Within MS-B86bl, MgPbBi<sub>2</sub> [P4/mmm, No. 123] is found to have an average volume per atom of 29 Å³ per atom.
Within rVV10, C<sub>4</sub>H<sub>4</sub>S<sub>2</sub> [P2<sub>1</sub>, No. 4] is found to have an average volume per atom of 14 Å³ per atom.
C<sub>26</sub>H<sub>10</sub>F<sub>4</sub>S<sub>4</sub> [P2<sub>1</sub>/c, No. 14] (pressure: 0.5 GPa) was studied in PET-MAD-S 1.6+D3(BJ) (machine-learned potential), where its average volume per atom equals 11 Å³ per atom. In the lab, C26H10F4S4 (P21/c) at ambient pressure shows a volume of 11.46 Å³/atom (113 K, diffraction).
A15 V<sub>3</sub>Pd (uniaxial strain ε = +1% along [111]) was studied in HSE06, where its average volume per atom equals 14 Å³ per atom. Experimentally, unstrained V3Pd (Pm-3n) has a volume of 14.07 Å³/atom (diffraction).
Within AM05, Ba<sub>5</sub>Bi<sub>2</sub>OSe [P4/mmm, No. 123] is found to have an average volume per atom of 37 Å³ per atom.
Within SevenNet-l3i5 (machine-learned potential), beta-HgS [F-43m, No. 216] is found to have an average volume per atom of 27 Å³ per atom. When it is measured, the volume is 25.05 Å³/atom (diffraction).
SrCF [C2/m] (-4.5% biaxial strain in the (001) plane) was studied in HSE06, where its average volume per atom equals 17 Å³ per atom.
Within SevenNet-l3i5 (machine-learned potential), A15 Nb<sub>3</sub>Au (-3.6% (001) biaxial strain) is found to have an average volume per atom of 18 Å³ per atom. Experimentally, unstrained Nb3Au (Pm-3n) has a volume of 17.56 Å³/atom (diffraction).
Pt<sub>2</sub>Cu<sub>3</sub> [R-3m, No. 166] was studied in HSE12s, where its average volume per atom equals 14 Å³ per atom.
Within r²SCAN, ScNiNO [Pmmm] is found to have an average volume per atom of 10 Å³ per atom.
Within PBEsol, In<sub>2</sub>VF<sub>6</sub> [C2/m, No. 12] (AFM, alternating (110) planes) is found to have an average volume per atom of 16 Å³ per atom.
Rh2Ag3 [R-3m] (at 4 GPa) was studied in PET-OMAD-S (machine-learned potential), where its average volume per atom equals 15 Å³ per atom.
Within PBEsol, ZrTi<sub>3</sub>O<sub>8</sub> [Pm, No. 6] (uniaxial strain ε = +2.4% along [010]) is found to have an average volume per atom of 12 Å³ per atom.
Within r²SCAN, PbHfSiO<sub>5</sub> [C2/c, No. 15] (+0.75% (100) biaxial strain) is found to have an average volume per atom of 14 Å³ per atom.
Ti<sub>4</sub>CuNi [P4/mmm, No. 123] (pressure: 4 GPa) was studied in r²SCAN, where its average volume per atom equals 14 Å³ per atom.
Within PET-OMat-S (machine-learned potential), CoNi<sub>5</sub> [P4/mmm, No. 123] (+1% (001) biaxial strain) is found to have an average volume per atom of 11 Å³ per atom.
Within HSE06, Mg<sub>2</sub>Cd<sub>2</sub>TeSe<sub>3</sub> [Pm, No. 6] is found to have an average volume per atom of 29 Å³ per atom.
Within r²SCAN, MgCoO<sub>2</sub> [P4/mmm, No. 123] (remark: not the ground state) is found to have an average volume per atom of 9 Å³ per atom.
KNdO2 [R-3m] was studied in PBEsol, where its average volume per atom equals 17 Å³ per atom.
Within EAM (force field), Ta<sub>6</sub>WMo [I4/mmm, No. 139] (+0.5% (110) biaxial strain) is found to have an average volume per atom of 17 Å³ per atom.
C<sub>4</sub>H<sub>6</sub>N<sub>4</sub>O<sub>4</sub> [R-3, No. 148] (pressure: 2 GPa) was studied in MACE-MPA-0+D3(BJ) (machine-learned potential), where its average volume per atom equals 9 Å³ per atom. Experimentally, C4H6N4O4 (R-3) at ambient pressure has a volume of 9.41 Å³/atom (293 K, diffraction).
Fr<sub>2</sub>AsOF<sub>5</sub> [I4mm, No. 107] (pressure: 3 GPa) was studied in PBEsol, where its average volume per atom equals 19 Å³ per atom.
MgMnMo<sub>2</sub>O<sub>8</sub> [P2, No. 3] (+0.5% (010) biaxial strain) was studied in SevenNet-l3i5 (machine-learned potential), where its average volume per atom equals 12 Å³ per atom.
Within PBEsol, HgPbSSe [P2/m, No. 10] (remark: doubtful: the cell's symmetry or starting geometry may have kept it from a lower structure) is found to have an average volume per atom of 34 Å³ per atom.
Within PBEsol, ZrRuCoGa [F-43m, No. 216] is found to have an average volume per atom of 14 Å³ per atom.
Ti2Nb2MoNi [P4mm] (+1.5% biaxial strain in the (110) plane) was studied in SevenNet-l3i5 (machine-learned potential), where its average volume per atom equals 16 Å³ per atom.
SrMnIn<sub>3</sub> [Pm-3m, No. 221] was studied in PBEsol, where its average volume per atom equals 26 Å³ per atom.
Within r²SCAN, LuZnPO [R-3m, No. 166] (uniaxial strain ε = -2.4% along [0001]) is found to have an average volume per atom of 16 Å³ per atom.
AlGaPbBr6 [R3] (-0.5% uniaxial strain along [11-20]) was studied in SevenNet-0+D3(BJ) (machine-learned potential), where its average volume per atom equals 33 Å³ per atom.
MgAg2SnS4 [I222] was studied in AM05, where its average volume per atom equals 23 Å³ per atom.
La<sub>3</sub>RuGa<sub>2</sub>Zn<sub>3</sub> [P-62m, No. 189] was studied in PET-OMat-S (machine-learned potential), where its average volume per atom equals 22 Å³ per atom.
InAl<sub>5</sub>N<sub>5</sub>Sb [Cm, No. 8] was studied in MACE-MPA-0 (machine-learned potential), where its average volume per atom equals 15 Å³ per atom.